Cs2AgNbS4 (Fddd): calculated and measured properties

Volume. Calculations give 31.35 Å³/atom with PBEsol, 34.39 Å³/atom with PET-OMat-S (machine-learned potential), 31.67 Å³/atom with PET-MAD-S 1.6+D3(BJ) (machine-learned potential), 33.88 Å³/atom with HSE06, 31.84 Å³/atom with HSEsol, 31.71 Å³/atom with r2SCAN+rVV10 and 33.19 Å³/atom with r²SCAN. Measurements give 32.21 Å³/atom (diffraction).